Calculated properties

Experimentally, LiMnO4 (Cmcm) has a volume of 12.27 Å³/atom (diffraction). lithium permanganate (space group Cmcm) was studied in DFT (r2SCAN), where its volume per atom equals 11.9 Å^3/atom.